Simulation summary

At the rVV10 level, a two-dimensional crystal of 1T-chromium ditelluride (P-3m1) (number of layers: 3) shows an E_vac − E_F of 5.32 eV.

At the PW91 level, the (010) face of NiSi (nickel monosilicide) (Pmmn) (9.9 Å thick film) shows an E_vac − E_F of 4.93 eV. Experiment gives NiSi (Pnma) a work function of 4.82 eV.

At the PBE+D3(BJ) level, the (111) face of delta′-LiAl3 (Pm-3m) (20.9 Å thick film) shows an E_vac − E_F of 3.95 eV.

According to DFT-PBEsol, a slab model of the (110) surface of PtNi2 (film thickness ~8 Å, {100}-oriented with respect to the parent cubic axes, Au in place of the outermost Pt) has an E_vac − E_F of 5.16 eV.

At the DFT-PBEsol level, the (11-20) face of HfNbC2 (P-6m2) (6.4 Å thick film) shows an E_vac − E_F of 3.74 eV.

At the DFT (LDA) level, the (001) surface of Ta2VC3 (Immm) (18.6 Å film) shows an E_vac − E_F of 4.41 eV.

At the DFT-PBEsol level, the (010) surface of TaW3Mo (Fmm2) (9.0 Å film) shows an E_vac − E_F of 4.82 eV.

At the DFT-PBEsol level, the (001) face of TaGeSi (C2) (20.0 Å thick film) shows an E_vac − E_F of 4.46 eV.

At the DFT-PBEsol level, the (11-20) face of AlB2-type scandium diboride (9.4 Å thick film) shows an E_vac − E_F of 3.78 eV. In experiments on it, the work function is 5 eV (single crystal, (11-20) face, synchrotron X-ray photoemission).

At the DFT-r2SCAN level, the (101) surface of CuO (P42/mmc) (7.6 Å film) shows an E_vac − E_F of 5.45 eV. Experimentally, CuO (C2/c) has a work function of 5.34 eV (photoelectric threshold of semiconductor, surface possibly not fully clean).

According to DFT-PBEsol, the (11-20) face of ordered Mo0.5W0.5N (P-6m2) (8.5 Å thick film) has an E_vac − E_F of 4.48 eV.

According to DFT-PBEsol, the (110) face of Fe2PtNi (Pmmm) (6.3 Å thick film) has an E_vac − E_F of 5.11 eV.

According to DFT (LDA), the (10-10) face of LiCu2Sn (P63/mmc) (7.3 Å thick film) has an E_vac − E_F of 5.02 eV.

At the DFT-r2SCAN level, the (0001) surface of hcp Cu (P63/mmc) (10.3 Å film) shows an E_vac − E_F of 4.86 eV. As measured, Cu (fcc, Fm-3m) has a work function of 4.65 eV (polycrystal, photoelectric).

At the DFT (LDA) level, the (001) face of rock-salt germanium carbide (Fm-3m) (10.9 Å thick film) shows an E_vac − E_F of 4.82 eV.

At the RPBE level, the (001) face of β-ytterbium (10.7 Å thick film) shows an E_vac − E_F of 2.10 eV. Experimentally, Yb (Fm-3m) has a work function of 2.6 eV.